{"compound": "InGaNAs", "space_group": "R3m", "method": "PET-MAD-S 1.6 (machine-learned potential)", "elastic constant C44 [GPa]": 31.41}
{"compound": "Co3RuSi8", "space_group": "Pm-3m, no. 221", "method": "r2SCAN meta-GGA", "density of states within about 0.4 eV of the Fermi level [states/eV per atom]": 0.383}
{"compound": "CaN2", "space_group": "I4/mmm, no. 139", "system": "V_N (q = 0) defect, 24 atoms/cell", "method": "DFT (PBE)", "density of states within about 0.4 eV of the Fermi level [states/eV per atom]": 0.483}
{"compound": "AgPb", "space_group": "Pm-3m, no. 221", "system": "(110) surface plane, 10.3 Å thick film", "method": "r2SCAN meta-GGA", "density of states within about 0.2 eV of the Fermi level [states/eV per atom]": 0.508}
{"compound": "HfSSe", "system": "V_Se (q = 0) defect in a sheet, pure-element reservoirs, 36-atom supercell", "method": "DFT-LDA", "defect formation energy [eV]": 2.84}
{"compound": "beta-quartz GeO2", "method": "SCAN", "remark": "doubtful: it includes the strain energy of another functional's geometry", "energy of formation [eV/atom]": -1.65, "expt.": "GeO2 (hexagonal, P3121): formation enthalpy -551 kJ/mol (298 K)"}
{"compound": "Cd2MgO2S2Zn", "space_group": "Amm2, no. 38", "method": "DFT (PBE)", "volume [Å³/atom]": 19.6}
{"compound": "Al10GaInN12", "space_group": "C2/m, no. 12", "method": "PBE0", "calculated band gap [eV]": 5.59}
{"compound": "Al6AsP4Sb", "space_group": "Cm, no. 8", "method": "PET-MAD-S 1.6+D3(BJ) (machine-learned potential)", "bulk modulus [GPa]": 73}
{"compound": "CrGaMn2N", "space_group": "Pmm2, no. 25", "method": "DFT (PBE)", "density of states within about 0.4 eV of the Fermi level [states/eV per atom]": 0.868, "spin polarisation near the Fermi level [%]": 0.26, "largest spin moment on one atom [μB]": 1.439}
{"compound": "corundum-type In2O3", "space_group": "R-3c, no. 167", "system": "(0001) surface plane, 9.7 Å thick film", "method": "DFT-LDA", "electron affinity [eV]": 5.65, "expt.": "In2O3 (Ia-3): electron affinity 4.5 eV"}
{"compound": "As2Ga3In3PSb3", "space_group": "Pm, no. 6", "method": "PBEsol+D3(BJ)", "remark": "doubtful: it includes the strain energy of another functional's geometry", "energy of mixing from InGaAsSb and InGaPSb in the Pm structure [meV/atom]": 7.911}
{"compound": "ordered Hf0.5Zr0.5C", "space_group": "P4/mmm, no. 123", "system": "O_C defect (next to 2 Hf and 4 Zr), 12.5% O doping", "method": "revTPSS", "density of states within about 0.4 eV of the Fermi level [states/eV per atom]": 0.202}
{"compound": "ordered Si0.5Ge0.5C", "space_group": "P-4m2, no. 115", "system": "N_C defect (next to 4 Si), site fraction 1/16", "method": "DFT-LDA", "remark": "doubtful: it includes the strain energy of another functional's geometry", "substitution energy [eV]": -0.78}
{"compound": "Na4O3Sn", "space_group": "P1, no. 1", "system": "V_O (q = 0) defect (site 2 of 3), pure-element reservoirs, 32-atom supercell", "method": "MACE-MPA-0 (machine-learned potential)", "defect formation energy [eV]": 4.04}
{"compound": "AsIn3PSb", "space_group": "P3m1, no. 156", "system": "(11-20) surface plane, 8.7 Å thick film", "method": "DFT (PBE)", "remark": "doubtful: it includes the strain energy of another functional's geometry", "surface energy [J/m2]": 0.40}
{"compound": "HfN2Ta", "space_group": "P-6m2, no. 187", "system": "(11-20) surface plane, 9.0 Å thick film", "method": "DFT-LDA", "surface energy [J/m2]": 2.96}
{"compound": "B2Te5", "space_group": "I4/m, no. 87", "system": "(100) surface plane, 3.8 Å thick film", "method": "r2SCAN meta-GGA", "shortest distance between two atoms [Å]": 2.260}
{"compound": "MgZnO2", "space_group": "P3m1", "method": "HSE06@PBE", "calculated widest gap near the Fermi level [eV]": 3.317, "calculated gap between filled and empty levels [eV]": 3.317, "expt.": "Mg0.5Zn0.5O (alloy): band gap 4.5 eV (film)"}
{"compound": "Ba4Cd3O4Se4Zn", "space_group": "Pm, no. 6", "method": "DFT (PBE)", "hole mass (harmonic mean over directions) [m_e]": 0.407}
{"compound": "ordered Cd0.5Hg0.5S", "space_group": "Pmn21, no. 31", "system": "(100) surface plane, 8.3 Å thick film", "method": "DFT-LDA", "remark": "doubtful: it includes the strain energy of another functional's geometry", "surface energy [J/m2]": 0.39}
{"compound": "HfSnTi2O8", "space_group": "C2", "method": "B3LYP+D3(BJ)", "calculated band gap [eV]": 4.14}
{"compound": "W2MoSi6", "space_group": "Fmmm", "system": "(100) surface, 9.1 Å film", "method": "DFT (PBE)", "work function [eV]": 4.32}
{"compound": "ordered PbS0.5Se0.5", "space_group": "Pmn21, no. 31", "method": "DFT (PBEsol)", "remark": "without LO-TO splitting", "top optical phonon [cm-1]": 179}
{"compound": "Bi4SeTe2", "space_group": "R-3m, no. 166", "method": "SevenNet-0 (machine-learned potential)", "volume [Å³/atom]": 34.7}
{"compound": "Ga2NP", "space_group": "P3m1, no. 156", "system": "V_Ga (q = 0) defect (site 4 of 6), pure-element reservoirs, 36-atom supercell", "method": "r2SCAN meta-GGA", "remark": "doubtful: it includes the strain energy of another functional's geometry", "defect formation energy [eV]": 3.46}
{"compound": "W", "space_group": "Im-3m", "method": "LAK", "bulk modulus [GPa]": 307, "expt.": "bulk modulus 323.2 GPa (bcc)"}
{"compound": "AlIn2P3", "space_group": "P3m1, no. 156", "system": "V_In (q = 0) defect (site 2 of 2), 24 atoms/cell", "method": "DFT (PBEsol)", "mean outward shift of the defect site's first shell of neighbours [Å]": -0.297, "largest shift of a host atom [Å]": 0.309}
{"compound": "IrPt2Ni5Si8", "space_group": "Pm", "method": "DFT (PBEsol)", "lattice constant a [Å]": 7.793, "lattice constant b [Å]": 3.410, "lattice constant c [Å]": 7.795}
{"compound": "AlC4Ga3Li4", "space_group": "P-43m, no. 215", "method": "DFT-LDA", "energy of mixing from LiGaC and LiAlC in the F-43m structure [meV/atom]": 1.057}
{"compound": "orthorhombic MgGeN2", "space_group": "Pna21", "system": "(100) surface, 11.0 Å film", "method": "DFT (PBE)", "calculated smallest direct gap [eV]": 1.451, "expt.": "MgGeN2 (Pna21): band gap 4.28 eV (film, optical transmittance)"}
{"compound": "α-CdO4S", "method": "HSE06@PBE", "calculated band gap [eV]": 4.90}